Calculated properties

When AgCdInSe3 in Cm is calculated with r2SCAN meta-GGA, the magnetization M is 0.00 μ_B/atom.

When BaYCuS3 in Cmcm is calculated with HSE06 hybrid DFT, the magnetization M is 0.00 μ_B/atom.

We ran r2SCAN meta-GGA on PdSbSe in P213 and found that its magnetization M is 0.00 μ_B/atom.

We ran r2SCAN meta-GGA on Mo2CrIr5 in Amm2 and found that its magnetization M is 0.00 μ_B/atom.

When KLiCdTe2 in I-4m2 is calculated with r2SCAN+rVV10, the magnetization M is 0.00 μ_B/atom.

When Ba3Sn2N2 in P2_1/m is calculated with r2SCAN meta-GGA, the magnetization M is 0.00 μ_B/atom.

We ran r2SCAN meta-GGA on PrMg2Rh in Cmcm (remark: 4f moments left out) and found that its magnetization M is 0.00 μ_B/atom.

We ran r2SCAN meta-GGA on 3R-Y2Ni7 (remark: the magnetic order is undecided) and found that its magnetization M is 0.19 μ_B/atom. Experimentally, Y2Ni7 (R-3m) has a saturation moment per atom of 0.06244 μB (3-layer polytype, polycrystal, 5 K, magnetisation to 9 T).